DFT results

rSCAN run on ordered Ti0.5Zr0.5O2 (space group R-3m, rhombohedral) finished: volume = 10.1 Å³ per atom
MACE-MPA-0 (machine-learned potential) run on B2 RuAl, ε_biax = +1.2% in the (001) plane finished: energy relative to the unstrained cell = 4.795 meV/atom, mean in-plane stress, positive in tension = 4.606 GPa
DFT (PBEsol) run on ordered NiGe0.25Si0.75 (space group Pm, monoclinic) finished: shortest distance from Ni to its first shell of neighbours = 2.257 Å, longest distance from Ni to its first shell of neighbours = 2.741 Å
HSE06@PBE run on SiCO4 (space group P2), +4.5% biaxial strain in the (001) plane, other dimensions held finished: theoretical smallest direct gap = 7.995 eV
DFT-LDA run on ordered Zr0.5Hf0.5SeTe, 2D slab, using the ZrTiSe2Te2 cell parameters (remark: doubtful) finished: density of states within about 0.2 eV of the Fermi level = 0.236 states/eV per atom
DFT-LDA run on L10 FePt (space group P4/mmm, tetragonal), ε_biax = +0.8% in the (001) plane finished: density of states within about 0.2 eV of the Fermi level = 0.725 states/eV per atom, mean Fermi velocity = 4.538 10⁵ m/s, spin polarisation near the Fermi level = -38.63 %, largest spin moment on one atom = 2.865 μB; vs lab value: FePt (P4/mmm): ordered moment = 2.8 μB (for Fe, by neutron diffraction, on a bulk sample)
GFN1-xTB (tight binding) run on ordered W0.5Mo0.5S0.75Se1.25 (space group P3m1, trigonal), ε_biax = -1% in the (0001) plane (remark: doubtful) finished: electron effective mass = 1.03 electron masses
rVV10 run on anatase HfO2 (space group I41/amd) finished: elastic constant C33 = 218.2 GPa, elastic constant C44 = 27.95 GPa, Poisson's ratio (Hill average) = 0.379, longitudinal speed of sound in a polycrystal = 5.517 km/s, transverse speed of sound in a polycrystal = 2.435 km/s, elastic Debye temperature = 336.9 K; vs lab value: HfO2 (P21/c): Debye temperature = 484 K (polycrystal, from elastic constants, from sonic-resonance elastic moduli); HfO2 (phase not stated): Poisson's ratio = 0.25 (bulk value)
revPBE run on Ni3Au2CuSn6 (space group P-3m1, trigonal) finished: volume = 19.9 Å³ per atom
DFT (PBEsol) run on MnTe (space group P63/mmc, hexagonal) (remark: doubtful) finished: lattice constant c = 6.190 Å; vs lab value: a = 4.13, c = 6.71 Å (NiAs type (B8))
r2SCAN meta-GGA run on ScAl3O6 (space group Cm, monoclinic) (remark: doubtful: it includes the strain energy of another functional's geometry) finished: formation energy = -3.14 eV per atom
PET-MAD-S 1.6 (machine-learned potential) run on In2GaSb3 (space group Imm2, orthorhombic), -4.5% [010] uniaxial strain finished: volume = 32.1 Å³ per atom
CHGNet 0.3.0 (machine-learned potential) run on OsSbSe (space group P21/c, monoclinic), ε_biax = +0.8% in the (001) plane finished: energy relative to the unstrained cell = 1.015 meV/atom, mean in-plane stress, positive in tension = 0.991 GPa
r2SCAN meta-GGA run on Ca3SiSe (space group Imma, orthorhombic), ε_biax = -2% in the (001) plane finished: lowest optical phonon at the zone centre (negative if imaginary) = -68.54 cm⁻¹
PET-MAD-S 1.6 (machine-learned potential) run on GeSn2N4 (space group Pm, monoclinic) (remark: without LO-TO splitting) finished: highest zone-center phonon = 843 cm⁻¹
DFT-LDA run on Cu3In4Sn (space group P4mm, tetragonal) (remark: doubtful) finished: density of states within about 0.2 eV of the Fermi level = 0.433 states/eV per atom
PBE+D3(BJ) run on MgCd4SSe4 (space group Imm2) (remark: doubtful: the cell isn't fully relaxed) finished: formation energy = -0.73 eV per atom
DFT (PBEsol) run on Sr2ScTaO6 (space group C2/c), +1.5% biaxial strain in the (001) plane, other dimensions held finished: lowest optical phonon at the zone centre (negative if imaginary) = -57.35 cm⁻¹
DFT-LDA run on Mg2TiGeO6 (space group R3, rhombohedral) finished: electron effective mass = 1.37 electron masses
SevenNet-l3i5 (machine-learned potential) run on orthorhombic ZnSiN2 (space group Pna21), +1% biaxial strain in the (001) plane finished: energy relative to the unstrained cell = 2.866 meV/atom, mean in-plane stress, positive in tension = 4.266 GPa
DFT (PBE) run on CaSb2TiS6 (space group R3, rhombohedral) finished: volume = 24.2 Å³ per atom
r2SCAN+rVV10 run on Cr2OSeI2 (space group Pmm2, orthorhombic) finished: density = 5.145 g/cm³, mean distance to the nearest neighbour = 2.404 Å, lattice constant a = 3.572 Å, lattice constant b = 4.678 Å, lattice constant c = 8.745 Å, mean distance from the Se site to its 4 nearest neighbours = 2.388 Å
HSE06@PBE run on In2Te5 (space group I4/m, tetragonal) finished: theoretical band gap = 1.24 eV
DFT (PBE) run on MgPt (space group Pm-3m) finished: density of states within about 0.2 eV of the Fermi level = 0.486 states/eV per atom, mean Fermi velocity = 6.824 10⁵ m/s